DFT results

Pt₃SnSeS₇ (Cm, monoclinic); rVV10; compression modulus 47 GPa
Fe₃Co₆Ni₂Pd₄ (Cm, monoclinic); PBEsol+DMFT; largest screened d-shell local moment in the paramagnetic phase 2.176 μB; largest instantaneous d-shell magnetic moment 2.584 μB
PdZrAs₂ (P4/nmm, tetragonal); DFT-PBEsol (remark: without LO-TO splitting); highest Γ-point phonon frequency 226 cm-1
SrAuSi (P-6m2, hexagonal), point defect Cd_Au, on 1 of 8 sublattice sites; DFT (r2SCAN); a-axis length 4.296 angstrom; unit cell dimension c 4.665 angstrom; average distance from the impurity site to the 3 nearest atoms 2.568 angstrom; relative change in volume per atom 1.111 %
WPt₆In (P4/mmm, tetragonal), neutral point defect V_W, 32-atom simulation cell; hybrid DFT (HSE06); density of states within about 0.4 eV of the Fermi energy 0.374 states/eV per atom
Ge2N2O (Cmc21), Se substituting for N, 1 in 16; PET-MAD-S 1.6 (machine-learned potential); energy of substitution 1.89 eV
Sc₃O (P6₃22, hexagonal), (11-20) slab, 5.6 Å thin film; DFT (r2SCAN); electron work function 2.99 eV
Ti₂Sn (P6₃/mmc, hexagonal), point defect Lu_Ti (11-fold site), on 1 of 24 sublattice sites; DFT (r2SCAN); energy of substitution 0.50 eV
full-Heusler LiRhGa₂; hybrid DFT (HSE06); density of states within about 0.4 eV of the Fermi energy 0.281 states/eV per atom
MgNi₂Al (Fm-3m, cubic), (110) slab, 4.1 Å thin film; DFT (r2SCAN); density of states within about 0.2 eV of the Fermi energy 0.566 states/eV per atom
Zr3Ir (I-42m), (101) surface, 12.5 Å film; DFT (LDA); electron work function 3.43 eV
Mg2VBr6 (C2/m), sheet, 2 layers; rev-vdW-DF2 (remark: doubtful: differences from other cells or methods may come from unequal k-meshes, smearings or other settings); hole effective mass m_h* harmonically averaged over directions 3.483 mₑ
HfZrMoO₆ (Cm, monoclinic); DFT (r2SCAN); R at 589 nm 17.13 %; refractive index at 589 nm 2.407; Im(ñ) at 589 nm 0.107; refractive index at 193 nm 2.437; Im(ñ) at 193 nm 0.898
Ti₃VC₂N₂ (C2/m, monoclinic), (010) slab, 4.5 Å thin film; mBEEF; electron work function 3.87 eV
Y₃ScIn₄ (P4/mmm, tetragonal), (110) slab, 5.1 Å thin film; hybrid DFT (HSE06); electron work function 3.59 eV
Ag₂AuGaF₆ (C2/m, monoclinic), (010) slab, 12.8 Å thin film; DFT (r2SCAN); E_surf 0.34 J/m²
CdHfF6, (001) film, about 8 Å thick, with H for the outermost F; HSE12s; calculated direct gap E_g,dir 4.358 eV
NbWSSe₃ (Pmn2₁, orthorhombic), two-dimensional structure, N = 2 layers; HSE06+D3(BJ); calculated VBM–CBM gap 0.00 eV
LaPd₂Sn₂ (C2/m, monoclinic); vdW-DF-C09; density of states within about 0.2 eV of the Fermi energy 0.526 states/eV per atom
Nowotny–Juza lithium zinc arsenide; DD-r2SCANH; calculated widest gap in the density of states around E_F 1.723 eV; calculated energy of the lowest unoccupied state relative to the highest occupied state 1.723 eV [experimental value: band gap = 1.51 eV (300 K, optical absorption edge)]
Ba₂AuSb, (110)-oriented film, thickness: approx. 12 Å, indexing: ordered cell; hybrid DFT (HSE06); EA 2.35 eV
Ti₃Ru₂Pt (P4/mmm, tetragonal), (110) slab, 6.6 Å thin film; hybrid DFT (HSE06); density of states within about 0.2 eV of the Fermi energy 0.426 states/eV per atom
CdSn₂I₆ (C2/m, monoclinic), neutral point defect Iᵢ, 27-atom cell, μ_i = μ_i(pure element); r2SCAN+D3(BJ) (remark: doubtful: the cell, or its vacuum, may be too small for this result); E_form 0.98 eV
double perovskite Ca₂CoTeO₆, (010) slab, 11.2 Å thin film; WC (remark: doubtful: it includes the strain energy of another functional's geometry); E_surf 0.83 J/m²
In₂Ga₂Se₃Te (Cm, monoclinic), neutral point defect V_Te, 48-atom cell, μ_i = μ_i(pure element); rVV10; E_form 1.97 eV
ferroelectric lithium metaniobate (R3c, rhombohedral), point defect P_O, on 1 of 24 sublattice sites; DFT (r2SCAN); M_tot per cell 1 μB; highest spin magnetic moment among all atomic sites 0.444 μB
VMn₂Zn (P4/mmm, tetragonal); DFT-PBEsol (remark: doubtful; without LO-TO splitting); highest Γ-point phonon frequency 268 cm-1
Ca₂RhPt₃Si₄ (C222, orthorhombic); hybrid DFT (HSE06); density of states within about 0.4 eV of the Fermi energy 0.284 states/eV per atom
Sc₂HfIr₃ (P4/mmm, tetragonal); DFT (LDA); density of states within about 0.2 eV of the Fermi energy 0.389 states/eV per atom
NbMo₄ (I4/m, tetragonal), (100) slab, 3.5 Å thin film; DFT (r2SCAN); density of states within about 0.2 eV of the Fermi energy 0.976 states/eV per atom
ScPdGa (P-6m2, hexagonal); hybrid DFT (HSE06); calculated VBM–CBM gap 0.00 eV
TiCoSi (P4/nmm, tetragonal), neutral point defect Co_Si, 24-atom cell, μ_i = μ_i(pure element); DFT-PBEsol; E_form 2.40 eV